* lithium peroxide [P4₂/mnm], element: Li: harmonic phonons in HSE06 (as a correction to r2SCAN's) lowest optical phonon at Γ (negative if imaginary) by HSE06 136 cm⁻¹, highest phonon at Γ without the LO shift by HSE06 941 cm⁻¹, lowest phonon among the waves that double the cell (negative if imaginary) by HSE06 97 cm⁻¹, most imaginary phonon (negative, or 0 if there is none) by HSE06 0 cm⁻¹, top of the phonon spectrum by HSE06 946 cm⁻¹, mean phonon frequency by HSE06 419 cm⁻¹ [experiment: Li2O2 (P63/mmc): highest zone-centre phonon = 788 cm⁻¹ (powder, Raman)]
* PaLiO₃ [Cmcm], element: O: harmonic phonons in HSE06 (as a correction to r2SCAN's) lowest optical phonon at Γ (negative if imaginary) by HSE06 69 cm⁻¹, highest phonon at Γ without the LO shift by HSE06 657 cm⁻¹, lowest phonon among the waves that double the cell (negative if imaginary) by HSE06 33 cm⁻¹, most imaginary phonon (negative, or 0 if there is none) by HSE06 0 cm⁻¹, top of the phonon spectrum by HSE06 718 cm⁻¹, mean phonon frequency by HSE06 354 cm⁻¹